r2SCAN meta-GGA predicts that Co3Mg2Ti2 (No. 160) has a DOS near E_F (about ±0.2 eV) of 0.585 states/eV per atom, a spin polarization near E_F of 1.77 % and a largest on-site spin moment of 1.629 μ_B.
PBEsol+DMFT predicts that Cu2Sb-type MnAlGe (P4/nmm) (+0.5% uniaxial strain along [100]) has a calculated band gap E_g of 0.0 eV. Measurements on unstrained MnAlGe (P4/nmm) find a band gap of 0 eV (metallic, no gap).
DFT (PBEsol) gives AsBa2Pd6Si (No. 166) a lowest ω_opt(Γ) (< 0 if imaginary) of 47.23 1/cm.
PET-OMat-S (machine-learned potential) predicts that In3Ga4SbAs6 (Cm) (-1% biaxial strain in the (001) plane) has an atomic volume of 27 Å³/atom.
PBEsol+DMFT gives Co3Rh2 (No. 139) a largest long-lived d-shell local moment in the paramagnetic state of 0.926 μ_B, a largest instantaneous d-shell moment m_inst of 1.664 μ_B and an effective mass enhancement of 2.254.
HSE06 hybrid DFT predicts that O6ThTiZr (No. 8) (under uniaxial strain of -1.6% in the [100] direction) has an atomic volume of 14 Å³/atom.
HSE06 hybrid DFT predicts that Na5PO4Te (P4/nmm) has an atomic volume of 19 Å³/atom.
DFT-LDA predicts that IOSc (No. 12) (remark: doubtful) has an electron effective mass m* of 1.58 m_e.
RPA@PBEsol predicts that Al5Cr (No. 189) (remark: doubtful: it includes the strain energy of another functional's geometry) has a heat of formation of 0.0 eV/atom.
vdW-DF-cx gives BaSrHg2Sb2 (P-3m1) a calculated band gap E_g of 0.0 eV.
r2SCAN meta-GGA gives ordered Sn0.125Si0.875C (No. 160) (ε_biax = -1% in the (0001) plane) an electron effective mass m* of 0.54 m_e.
MS-PBEl predicts that HfCrNb2C4 (C2/m) (spins ferromagnetic) has a magnetic moment per atom of 0.3 μB/atom.
PET-OMat-S (machine-learned potential) gives IrMo2NiSi2 (No. 216) a lowest ω_opt(Γ) (< 0 if imaginary) of 62.28 1/cm.
rev-vdW-DF2 gives S8V3Zr (No. 166) an atomic volume of 19 Å³/atom.
TM predicts that CdPb2S4Sn (No. 166) (remark: doubtful: it includes the strain energy of another functional's geometry) has a heat of formation of -0.6 eV/atom.
r2SCAN meta-GGA predicts that a 2D slab of ordered AlSe0.5S0.5 (fixed Ga2SeS cell) has a CBM depth below vacuum of 3.9 eV.
BLYP gives vacancy-ordered double perovskite Cl6Rb2Sn an atomic volume of 34 Å³/atom. Measurements on it find a volume of 28.94 Å³/atom (diffraction).
PET-OMat-S (machine-learned potential) predicts that Ni3Te4 (C2/m) has an atomic volume of 20 Å³/atom.
MACE-MPA-0 (machine-learned potential) predicts that Ru3Ta2 (No. 12) has an atomic volume of 15 Å³/atom.
DFT (PBEsol) predicts that Br3H4MnN (No. 173) (remark: not the ground state) has a largest on-site spin moment of 4.379 μ_B.
MS2 gives NbWIrCu (Pmm2) (remark: doubtful: it includes the strain energy of another functional's geometry) a heat of formation of -0.1 eV/atom.
HSE06 hybrid DFT predicts that AgAlCuS4Tl (No. 82) has a heat of formation of -0.6 eV/atom.
MACE-MPA-0 (machine-learned potential) predicts that CoO6PPb2 (No. 225) has a lowest ω_opt(Γ) (< 0 if imaginary) of -74.16 1/cm.
r2SCAN meta-GGA gives V3RhPt4 (Amm2) (at 8 GPa) a lattice parameter a of 4.345 Å, a b-axis lattice constant of 5.359 Å, a c-axis lattice parameter of 9.450 Å, a density of 15.64 g/cm3, a mean NN distance of 2.647 Å and a shortest center-to-vertex distance in the Pt coordination polyhedron of 2.639 Å.